First-principles data

Q: What does r2SCAN+D3(BJ)-ATM+SOC give for monoclinic K4AuI2Cl (P2/m)?
A: The formation energy is -1.5 eV/atom.

Task: estimate the OFR2 result for orthorhombic W3Ge2Si4 (C222) (remark: doubtful: it includes the strain energy of another functional's geometry).
Answer: formation energy -0.1 eV/atom

Task: estimate the PBEsol result for PtRhB2 (I-4m2).
Answer: formation energy 0.0 eV/atom

Q: What does r2SCAN give for monoclinic Sn2Bi2Te2S3 (Cm)?
A: The formation energy is -0.3 eV/atom.

Task: estimate the HSE06 result for hexagonal AuCu6Si (P-6m2) (remark: doubtful: it includes the strain energy of another functional's geometry).
Answer: formation energy 0.0 eV/atom

Task: estimate the PBEsol result for CaBi2SnO6 (R3).
Answer: formation energy -1.8 eV/atom

Q: What does BEEF-vdW give for orthorhombic Ag2PbSeTe2 (Cmc21) (remark: doubtful: it includes the strain energy of another functional's geometry)?
A: The formation energy is -0.1 eV/atom.

Task: estimate the PET-OMAD-S (machine-learned potential) result for tetragonal SnGe2Si5 (I-42m).
Answer: formation energy 0.1 eV/atom

Task: estimate the SevenNet-0 (machine-learned potential) result for SrAl2O4 (Pnma).
Answer: formation energy -2.9 eV/atom
Experimentally, SrAl2O4 (P21) has a formation enthalpy of -2325 kJ/mol (298 K, Barin's thermochemical tables).

Task: estimate the PET-OMAD-S (machine-learned potential) result for tetragonal Zr2Ta2Au (I4/mmm).
Answer: formation energy -0.3 eV/atom

Q: What does r2SCAN give for triclinic Ba2Te2SeS (P1)?
A: The formation energy is -1.5 eV/atom.

Q: What does LDA give for tetragonal CuNi2AuN (P4/mmm) (remark: doubtful: it includes the strain energy of another functional's geometry)?
A: The formation energy is -0.1 eV/atom.

Q: What does LAK give for orthorhombic WMoRu4Ir2 (Amm2) (remark: doubtful: it includes the strain energy of another functional's geometry)?
A: The formation energy is -0.2 eV/atom.

Q: What does PET-OMAD-S+D3(BJ) (machine-learned potential) give for trigonal BaTiP2S8 (P-3)?
A: The formation energy is -1.0 eV/atom.

Task: estimate the r2SCAN result for orthorhombic LiGaSeS (I212121).
Answer: formation energy -1.1 eV/atom

Q: What does RPA@r2SCAN give for hexagonal TaAu3 (P-6m2)?
A: The formation energy is 0.0 eV/atom.

Q: What does PBEsol give for trigonal Ti6Al2O (P-3m1)?
A: The formation energy is -0.9 eV/atom.

Task: estimate the RPA@r2SCAN result for hexagonal LaAlSn (P-6m2).
Answer: formation energy -0.7 eV/atom

Q: What does r2SCAN give for monoclinic TaSi3Ge4 (Pm)?
A: The formation energy is 0.4 eV/atom.

Task: estimate the r2SCAN result for cubic Zr3TiC (Pm-3m).
Answer: formation energy -0.3 eV/atom

Q: What does HSE06 give for RbLi2CuS2 (I4/mmm)?
A: The formation energy is -1.1 eV/atom.

Task: estimate the PBEsol result for monoclinic BaSr2Pb3S6 (C2/m).
Answer: formation energy -1.4 eV/atom

Task: estimate the PET-OMat-S (machine-learned potential) result for tetragonal Ti4VC4 (I4/m).
Answer: formation energy -0.8 eV/atom

Q: What does AM05 give for tetragonal V3PtGeSi3 (P4mm) (remark: doubtful: it includes the strain energy of another functional's geometry)?
A: The formation energy is -0.3 eV/atom.